DFT results

TaVMoO$_{8}$ (space group Cm), -2% uniaxial strain parallel to [001]
functional: PBEsol
orientationally averaged effective hole mass (harmonic average): 2.288 mₑ
E(ε) − E(0): 2.355 meV atom⁻¹
uniaxial stress σ (positive in tension): -3.018 GPa

ordered Ta$_{0.5}$Nb$_{0.5}$Ru$_{3}$ (space group P4/mmm), +1.6% (001) biaxial strain, out-of-plane dimension fixed
functional: PBE
electronic density of states near the Fermi level (within about 0.2 eV): 1.153 states/eV per atom

MnNi$_{6}$Ge$_{6}$ (space group P6/mmm)
functional: PBE
formation enthalpy: -0.22 eV per atom

PtPdSe$_{4}$ (space group P2$_{1}$/c), -1.6% uniaxial strain parallel to [001]
functional: PBEsol
a: 7.864 Å
unit cell dimension b: 5.740 Å
c: 5.770 Å
calculated density: 7.873 g/cm^3
nearest-neighbor distance averaged over all atoms: 2.409 Å
shortest Se–neighbor distance in the first coordination shell: 2.392 Å

PtCuNi (space group F$\bar{4}$3m)
functional: PBEsol
formation enthalpy: 0.44 eV per atom

cubic PbHfO3 (space group Pm-3m)
functional: PBE0
computed bandgap: 4.17 eV
experimental value: PbHfO3 (perovskite, Pbam): band gap = 3.4 eV (optical measurement)

MgZn$_{2}$O$_{3}$ (space group Cmc2$_{1}$), +1.5% (001) biaxial strain
functional: PET-MAD-S 1.6 (machine-learned potential)
volume per atom: 12.0 Å³ per atom

SrF$_{2}$ (strontium fluoride) (space group Pnma)
functional: PBE
computed bandgap: 6.97 eV

ordered Ge$_{0.5}$Si$_{0.5}$O$_{2}$ (space group C2), +1.5% (001) biaxial strain, out-of-plane dimension fixed
functional: HSE06@PBE
computed bandgap: 5.72 eV

Ba$_{4}$Bi$_{3}$ (space group I$\bar{4}$3d), +0.75% (111) biaxial strain
functional: PBEsol
computed bandgap: 0.00 eV

AgCuS (space group Cmcm), +3% biaxial strain in the (001) plane, other dimensions held
functional: PBEsol
remark: doubtful: it relaxed to a cell whose proportions differ from the given one's by over 8%
frequency of the lowest Γ-point optical mode (negative values denote imaginary frequencies): 16.07 1/cm

Pt4Ni4GeSi7 (space group Pm)
functional: r²SCAN
remark: doubtful: it includes the strain energy of another functional's geometry
formation enthalpy: -0.56 eV per atom